1. CaInGe (P$\bar{6}$2m, #189): r2SCAN meta-GGA crystal density 5.130 g/cm^3, nearest-neighbor distance averaged over all atoms 2.915 Å, lattice parameter a 7.456 Å, lattice constant c 4.589 Å, average nearest-neighbor distance at the 12-coordinate In site 3.246 Å
2. lanthanum yttriate (P3m1, #156), under biaxial strain of +2.25% in the (10$\bar{1}$0) plane: WC strain energy 4.970 meV/atom, mean in-plane stress σ$_{∥}$ (positive = tensile) 2.313 GPa
3. bismuth triselenide (Immm, #71): PBE+D3(BJ) volume 27.1 Å³ per atom; vs lab value: Bi2Se3 (R-3m): volume = 28.38 Å³/atom (diffraction)
4. TaCo$_{2}$Ni (Pmm2, #25): DFT (PBEsol) average DOS within approximately ±0.2 eV of the Fermi level 0.869 states/eV per atom, Fermi velocity averaged over the Fermi surface 2.684 10⁵ m/s, spin polarisation of the electronic states near the Fermi level -40.59 %, largest local spin magnetic moment μ$_{spin}$ 1.393 Bohr magnetons